DFT results

With vdW-DF2, we obtain for LiCaAlF6 in P312 a calculated band gap of 7.83 eV. Experimentally, LiCaAlF6 (P-31c) has a band gap of 12.65 eV (single crystal, synchrotron VUV reflection and luminescence excitation spectra). Calculations on monoclinic Al3GaIn2N6 in #8 (-1.5% (001) biaxial strain) with GGA-PBEsol yield a cell length a of 11.85 Å, a lattice parameter b of 3.196 Å, a lattice parameter c of 7.801 Å, a ρ of 5.393 g/cm3, an average nearest-neighbor distance ⟨d_NN⟩ of 1.932 Å and a minimum first-shell distance around N of 1.863 Å.